Within HSE06, neutral V_C (next to 4 Nb and 2 Ta) in orthorhombic tantalum niobium carbide TaNb3C2 [No. 31] (calculated in a cell of 24 atoms) is found to have an electronic DOS in a window of about ±0.4 eV centered on the Fermi energy of 0.353 states/eV per atom.
tetragonal intermetallic Y4ZnAl3 [No. 123] was studied in PBEsol, where its electronic DOS in a window of about ±0.2 eV centered on the Fermi energy equals 0.484 states/eV per atom.
Within SG4, trigonal Al2B6N5P3 [No. 156] is found to have a ΔE_f of -0.53 eV/atom.
Within PBEsol, the (10-10) surface of Mg4Pd2Ag3 [P-3m1] (11.7 Å film) is found to have a calculated band gap E_g of 0.00 eV.
An ultrathin sheet of monoclinic tungsten molybdenum sulfide W2Mo3S10 [No. 8] (layer count 1) was studied in HSE06+D3(BJ), where its calculated band gap E_g equals 2.23 eV. In experiments on Mo0.6W0.4S2 (alloy, P63/mmc), the optical gap is 1.83 eV (film, 5.2 nm, A exciton peak in optical transmission).
Within r²SCAN+rVV10, Sn substituting for Si in Ir2Ni4GaSi [P-4m2] (1 in 4) is found to have an electronic DOS in a window of about ±0.4 eV centered on the Fermi energy of 0.738 states/eV per atom, a spin polarization near the Fermi level of -49.23 %, a total spin magnetic moment of the cell of 10.36 μB and a maximum local spin moment of 0.791 μB.
A (0 0 1)-oriented surface of monoclinic Ir2O2F3 [No. 15] (film thickness 5.4 Å) was studied in HSE06 (remark: doubtful: it includes the strain energy of another functional's geometry), where its surface energy σ equals 1.78 J m-2.
A (1 0 0)-oriented surface of orthorhombic intermetallic Y3Co [No. 62] (film thickness 10.3 Å) was studied in HSE06, where its calculated band gap E_g equals 0.00 eV. As measured, bulk Y3Co (Pnma) has a band gap of 0 eV (a metal, no gap).